| Crystal | Symmetry | System | measured | Theory | Remark | Result |
|---|---|---|---|---|---|---|
| Rb2MnTe2 | Ibam | +4.5% shear strain between [001] and [100] | - | DFT-PBEsol | - | reciprocal of the direction-averaged inverse hole effective mass 0.720 m0; max. atomic spin moment m_s 4.068 μB; strain energy 2.104 meV atom⁻¹; τ 0.391 GPa |
| GaScO3 (gallium scandium oxide) | No. 1 | in the GaAlO3 lattice | - | LAK | - | calculated E_g (direct) 3.726 eV |
| ZnGeS2 | P4/nmm | at 2 GPa | - | rVV10 | - | electronic density of states near the Fermi level (within about 0.2 eV) 0.246 states/eV per atom |
| wurtzite ClCu | No. 186 | - | volume = 21.25 Å³/atom (diffraction) | DFT-PBE | - | average volume per atom 20.0 Å³/atom |
| HfNSi | No. 65 | - | - | DFT-PBE | - | electronic density of states near the Fermi level (within about 0.2 eV) 0.520 states/eV per atom |
| Ga3AlO6 | Cm | -1% uniaxial strain along [010] | - | DFT-PBEsol | - | average volume per atom 10.2 Å³/atom |
| O2PbSeV | No. 123 | - | - | SevenNet-l3i5 (machine-learned potential) | without LO-TO splitting | highest-frequency Γ mode without LO–TO splitting 338 cm⁻¹ |
| ReO3-type O3W | - | -1% isotropic strain within the (001) plane | unstrained O3W (P21/c): smallest direct gap = 3.5 eV (direct optical gap, photoelectrochemical) | PBE0@PBE | - | calculated E_g (direct) 3.823 eV |
| Li5SbO5 | C2/m | - | volume = 9.64 Å³/atom (diffraction) | DFT-PBE | - | average volume per atom 10.3 Å³/atom |
| CuRh2O4 | Fd-3m | - | - | revPBE | doubtful | electronic density of states near the Fermi level (within about 0.4 eV) 0.669 states/eV per atom |
| Mo2P3F3 | Cmmm | - | - | PET-MAD-S 1.6 (machine-learned potential) | - | average volume per atom 20.3 Å³/atom |
| PtNi3Si4 (platinum nickel silicide) | No. 6 | shear strain of +2.25% between the [100] and [010] directions | - | WC | - | electronic density of states near the Fermi level (within about 0.2 eV) 0.303 states/eV per atom |